Calculated properties

YPtAl2 [Cmcm]
functional: r2SCAN
mean atomic volume: 19.0 A^3/atom

RbNa2Zn3As3 [P4/nmm, No. 129]
functional: r2SCAN
ρ: 4.58 g cm⁻³
formation energy ΔEcp relative to the most competing phases: 24 meV/atom
cohesive energy per atom: 2.30 eV atom⁻¹

LuScNi2P2 [Pmn21]
functional: r2SCAN
ρ: 7.65 g cm⁻³
formation energy ΔEcp relative to the most competing phases: 48 meV/atom
cohesive energy per atom: 5.31 eV atom⁻¹
DOS at the Fermi level: 0.06 per eV per atom

tripotassium hexafluorocuprate [P21/c, No. 14]
functional: a test of r2SCAN's magnetic order (no splitting calculated)
average altermagnetic splitting ⟨ΔE⟩ from HSE06: 0.000 eV

Sr3Cr2W2O12 [R3m, No. 160]
functional: r2SCAN
magnetization M: 0.00 μB/atom

Ta2O3Br4 [I4132, No. 214]
functional: r2SCAN
ρ: 4.01 g cm⁻³
cohesive energy per atom: 5.28 eV atom⁻¹

ZrPd2Zn [P63/mmc, No. 194], NSP calculation
functional: r2SCAN
formation energy from the elements: -0.68 eV atom⁻¹

Mn5CuAu3 [Amm2, No. 38]
functional: r2SCAN
mean atomic volume: 15.3 A^3/atom

NaScTe2 [P-3m1, No. 164]
functional: HSE06
calculated electronic band gap: 1.33 eV
experiment: NaScTe2 (R-3m): band gap 1.2 eV (powder, optical absorption)

KNbTeO6 [Imma]
functional: r2SCAN+rVV10
formation energy from the elements: -2.08 eV atom⁻¹

TiTa3SiB [Aem2, No. 39]
functional: r2SCAN
mean atomic volume: 14.6 A^3/atom

potassium hexafluorobromate(V) [R-3m, No. 166]
functional: PBE0
mean atomic volume: 16.2 A^3/atom

PaOCl3 [P42/mnm, No. 136]
functional: r2SCAN+rVV10
ρ: 4.46 g cm⁻³
formation energy ΔEcp relative to the most competing phases: 35 meV/atom
cohesive energy per atom: 5.37 eV atom⁻¹

BaSrP2Se6 [Pc, No. 7]
functional: r2SCAN+rVV10
formation energy from the elements: -1.18 eV atom⁻¹

Ti7Ta2C6 [R-3, No. 148]
functional: r2SCAN
formation energy ΔEcp relative to the most competing phases: 63 meV/atom
DOS at the Fermi level: 0.69 per eV per atom

CrAlSi2 [P42/mnm, No. 136]
functional: r2SCAN
shear modulus of elasticity: 78 GPa
Young's modulus E: 196 GPa

Fe2V2O7 [P-1, No. 2]
functional: r2SCAN+U
calculated electronic band gap: 1.09 eV

lithium metaborate [P21, No. 4]
functional: r2SCAN
K0: 58 GPa

Ti2Ga [P63/mmc]
functional: r2SCAN
mean atomic volume: 16.4 A^3/atom

KVBr3 [Pnma]
functional: r2SCAN
ρ: 3.70 g cm⁻³
formation energy ΔEcp relative to the most competing phases: -4 meV/atom
cohesive energy per atom: 3.48 eV atom⁻¹

rubidium thiocyanate [Cm, No. 8]
functional: r2SCAN
ρ: 2.42 g cm⁻³
formation energy ΔEcp relative to the most competing phases: 47 meV/atom
cohesive energy per atom: 4.53 eV atom⁻¹

CaCeMoO6 [P-1, No. 2]
functional: r2SCAN+U
magnetization M: 0.00 μB/atom

FeBeSi [Fdd2]
functional: HSE06
calculated electronic band gap: 1.53 eV

BaPr2NiO5 [Immm, No. 71]
functional: r2SCAN
formation energy from the elements: -2.88 eV atom⁻¹